In$_{4}$GaAlN$_{6}$ (space group P3m1) | r2SCAN meta-GGA (remark: without LO-TO splitting) | highest Γ-point phonon frequency: 768 cm-1
InGa$_{2}$N$_{3}$ (space group Cm) | GGA-PBE | a-axis lattice constant: 12.28 Å | cell length b: 3.328 Å | c-axis lattice parameter: 7.985 Å | volumetric mass density: 6.248 g/cm3 | average nearest-neighbor distance ⟨d$_{NN}$⟩: 1.999 Å | angle β between the conventional lattice vectors a and c: 105.1 deg
MnCuZnAl (space group P4mm) | GGA-PBEsol | net spin moment: 0.60 μ_B/atom
ZrSnS$_{4}$ (space group P2/m), under 1.5 GPa pressure | PET-MAD-S 1.6+D3(BJ) (machine-learned potential) | mean atomic volume: 22.0 Å3/atom
InGa$_{3}$N$_{3}$Sb (space group Pmm2), +1.6% [100] uniaxial strain, lateral dimensions fixed | GGA-PBE | density of states within about 0.2 eV of the Fermi energy: 0.138 states/eV per atom | strain energy per atom: 2.275 meV/atom | uniaxial stress σ (positive in tension): 2.896 GPa
HfZrTiN$_{3}$ (space group Imm2) | WC | density of states within about 0.2 eV of the Fermi energy: 0.379 states/eV per atom
CdSnN$_{2}$ (space group R3m) | GGA-PBEsol | density of states within about 0.2 eV of the Fermi energy: 0.177 states/eV per atom | mean Fermi speed: 1.942 10⁵ m/s
fcc Ag | GGA-PBEsol | mean Fermi speed: 14.17 10⁵ m/s | G$_{VRH}$: 34.34 GPa | aggregate Young's modulus Y (VRH): 93.75 GPa | C11: 140.0 GPa | C12: 103.9 GPa | C44: 52.68 GPa; vs experimental value: shear modulus = 28 GPa (single crystal), Young's modulus = 83 GPa (polycrystal, annealed, commercial purity), C11 = 120 GPa (fcc, single crystal, 298 K), C12 = 93.4 GPa (fcc, 298 K), C44 = 46.1 GPa
ZrTiPd2Sn2 (space group P-4m2), at 4 GPa | GGA-PBEsol (remark: without LO-TO splitting) | highest Γ-point phonon frequency: 241 cm-1
HfSiO$_{4}$ (space group I$\bar{4}$m2) | PBE0@PBE | calculated minimum direct band gap: 6.604 eV
ScAlN$_{2}$ (space group C2/m) | GGA-PBEsol | ⟨d⟩ from the Sc site to its 4 NNs: 2.116 Å
Sb$_{8}$Se$_{6}$Te$_{5}$S, nanosheet, biaxial in-plane strain ε = +1% | GGA-PBE (remark: doubtful) | IP: 4.53 eV
hexagonal La2O3 (space group P-3m1), +1.5% biaxial strain in the (0001) plane | GGA-PBEsol | a-axis lattice constant: 3.963 Å | c-axis lattice parameter: 5.918 Å | volumetric mass density: 6.721 g/cm3 | average nearest-neighbor distance ⟨d$_{NN}$⟩: 2.440 Å | shortest bond length from O to its first coordination sphere: 2.373 Å | first-shell O bond distance (max.): 2.707 Å; vs experimental value: unstrained La2O3 (D5_2 type, P-3m1): a = 3.94, c = 6.14 Å; unstrained La2O3 (P-3m1): density = 6.51 g/cm³ (approximate)
wurtzite InAs (space group P63mc) | rSCAN | mean atomic volume: 28.4 Å3/atom; vs experimental value: InAs (F-43m): volume = 27.79 Å³/atom (diffraction)
K$_{2}$Na$_{2}$OI$_{2}$ (space group I4/mmm) | r²SCAN+rVV10 | conduction-band effective mass: 0.33 m₀
Co$_{3}$NiGeSi$_{3}$ (space group R3) | GFN1-xTB (tight binding) | bulk elastic modulus: 165 GPa
AuCuIn (space group F-43m) | PET-OMAD-S (machine-learned potential) | formation energy from the elements: 0.04 eV atom⁻¹
RbNiSbO$_{4}$ (space group R$\bar{3}$) | PBE+U | formation energy from the elements: -1.70 eV atom⁻¹
Pb2MgSSe2 (space group Immm), +3% biaxial strain in the (010) plane | GGA-PBEsol | a-axis lattice constant: 4.177 Å | cell length b: 5.923 Å | c-axis lattice parameter: 12.81 Å | volumetric mass density: 6.590 g/cm3 | average nearest-neighbor distance ⟨d$_{NN}$⟩: 2.864 Å | shortest bond length from Se to its first coordination sphere: 2.800 Å
cubic perovskite CsCaBr$_{3}$, under 6 GPa pressure | r2SCAN meta-GGA | a-axis lattice constant: 5.387 Å | volumetric mass density: 4.385 g/cm3 | average nearest-neighbor distance ⟨d$_{NN}$⟩: 2.916 Å | shortest bond length from Br to its first coordination sphere: 2.693 Å | first-shell Br bond distance (max.): 2.693 Å | relative volume change: -16.15 %; vs experimental value: CsCaBr3 (Pm-3m): density = 3.72 g/cm³ (Eu2+-doped); CsCaBr3 (Pm-3m) at ambient pressure: a = 5.69 Å
MgO (space group Fm-3m) | GGA-PBE | conduction-band effective mass: 0.34 m₀
Ga$_{4}$As$_{3}$Bi (space group Pmm2), under biaxial strain of -0.75% in the (001) plane | r2SCAN meta-GGA | mean atomic volume: 24.6 Å3/atom
Cs$_{2}$Cd$_{3}$P$_{2}$Se (space group P6/mmm) | GGA-PBE (remark: doubtful: the cell is unstable against strain in DFT) | C11: 15.35 GPa | C12: 35.25 GPa | C13: 1.60 GPa | C33: 14.28 GPa | C44: 0.84 GPa
Gd6Ni16Ge7 (space group Fm-3m) | PBE+U | net spin moment: 1.52 μ_B/atom
wurtzite ZnS (space group P63mc) | GW (G0W0@PBE) | calculated minimum direct band gap: 3.382 eV; vs experimental value: band gap = 3.91 eV (2H, 2 K, gap at Gamma)
rutile TiO$_{2}$, under biaxial strain of -1.2% in the (001) plane | GGA-PBE | mean atomic volume: 10.5 Å3/atom; vs experimental value: unstrained TiO2 (P42/mnm): volume = 10.41 Å³/atom (diffraction)
NaLaPb2O6 (space group P4/mmm) | GGA-PBEsol | mean atomic volume: 14.9 Å3/atom
L11 NiCu | EAM (force field) | mean atomic volume: 11.4 Å3/atom
WNbSi4 (space group Cmmm) | GGA-PBE | mean atomic volume: 14.2 Å3/atom
Zn$_{3}$In$_{2}$Si$_{3}$N$_{8}$ (space group Pm), [100] axis strained uniaxially by -0.5% | GGA-PBEsol | a-axis lattice constant: 5.624 Å | cell length b: 3.133 Å | c-axis lattice parameter: 10.48 Å | volumetric mass density: 5.601 g/cm3 | average nearest-neighbor distance ⟨d$_{NN}$⟩: 1.842 Å | shortest bond length from N to its first coordination sphere: 1.696 Å
MoSeS (space group P-6m2) | GFN1-xTB (tight binding) (remark: doubtful: it relaxed to a cell whose proportions differ from the given one's by over 8%) | conduction-band effective mass: 1.37 m₀
ScInN$_{2}$ (space group C2/m) | GGA-PBEsol | shortest bond length from In to its first coordination sphere: 2.283 Å | first-shell In bond distance (max.): 2.359 Å